Calculated properties

| crystal | symmetry | case | method | remark | result | expt. |
|---|---|---|---|---|---|---|
| CuAlSTe | #9 | under biaxial strain of +3% in the (001) plane | evGW@r2SCAN | - | calculated minimum direct band gap 2.122 eV | - |
| Sn3AsO4F3 | #146 | in the unit cell of Sn3PO4F3 | r2SCAN | - | calculated minimum direct band gap 3.915 eV | - |
| LaSCl | Pnma | - | SCAN | - | calculated minimum direct band gap 2.220 eV | - |
| Ca3CdO4 | Pmmm | - | PBEsol | - | calculated minimum direct band gap 2.668 eV | - |
| MgPb2S2Se | #139 | - | WC | - | calculated minimum direct band gap 1.155 eV | - |
| In2Ga2AsP2Sb | P2 | -2% biaxial strain in the (100) plane | HISS | - | calculated minimum direct band gap 1.058 eV; E_strain 7.403 meV per atom; mean in-plane stress σ_∥ (positive = tensile) -2.412 GPa | - |
| SnHfO4 | #31 | - | DD-RSH-CAM | - | calculated minimum direct band gap 5.442 eV | - |
| BaO | #186 | - | DD-RSH-CAM | - | calculated minimum direct band gap 5.162 eV | BaO (NaCl type, Fm-3m): smallest direct gap = 3.98 eV (single crystal, 2 K, direct gap at X point) |
| rhombohedral double perovskite Ba2BiTaO6 | - | under biaxial strain of +1% in the (10-10) plane | HSE06 | doubtful: the cells may differ in a second way, such as a distortion that only some of them made, so their differences needn't come from the stated change | calculated minimum direct band gap 3.557 eV | Ba2BiTaO6 (R-3): band gap = 3.2 eV (film, 40 nm, optical absorption) |
| Cd5S4Se | #8 | +4.5% axial strain along [010] at fixed cross-section | HSE06 | - | calculated minimum direct band gap 1.765 eV; E_strain 13.90 meV per atom; axial stress under uniaxial loading (tensile positive) 3.690 GPa | - |
| RbLiTe | #187 | - | revPBE0 | - | calculated minimum direct band gap 3.739 eV | - |
| LiScAuGa | #216 | - | GW (G0W0 from r2SCAN) | - | calculated minimum direct band gap 1.486 eV | - |
| CsNa2Bi | Pmmn | -1.5% uniaxial strain along [010], other dimensions held | HSE06 | - | calculated minimum direct band gap 0.463 eV | - |
| MgSnP2O8 | #12 | - | mTASK | - | calculated minimum direct band gap 5.150 eV | - |
| Cd3Hg2Zn3S8 | #156 | under biaxial strain of -1% in the (0001) plane | r2SCAN0 | - | calculated minimum direct band gap 2.498 eV | - |
| rhombohedral Sb2Te3 | #166 | uniaxial strain ε = -0.8% along [1-100] | HSE06+D3(BJ) | - | calculated minimum direct band gap 0.150 eV; E_strain 0.434 meV per atom; axial stress under uniaxial loading (tensile positive) -0.562 GPa | - |
| CsRbNa2BrCl3 | #8 | - | PBEsol | - | calculated minimum direct band gap 4.111 eV | - |
| Mg4SnS4Te | #160 | - | PBEsol | - | calculated minimum direct band gap 1.470 eV | - |
| KTlS2 | P-6m2 | on the lattice of RbTlS2 | TPSSh | - | calculated minimum direct band gap 2.360 eV | - |
| Pb5STe4 | R3m | - | PBEsol | - | calculated minimum direct band gap 0.770 eV | - |
| Hf3SnO8 | #121 | +3.6% (001) biaxial strain, out-of-plane dimension fixed | HSE06 | - | calculated minimum direct band gap 4.901 eV | - |
| Rb4Li2BiSb | Amm2 | -1.5% uniaxial strain along [001] | rev-vdW-DF2 | - | calculated minimum direct band gap 0.619 eV | - |
| Sr2Sc3InO8 | #8 | under biaxial strain of +2.25% in the (100) plane | PBEsol | - | calculated minimum direct band gap 3.025 eV | - |
| CuIn4AlSe8 | #111 | - | DD-r2SCANH | - | calculated minimum direct band gap 1.453 eV | - |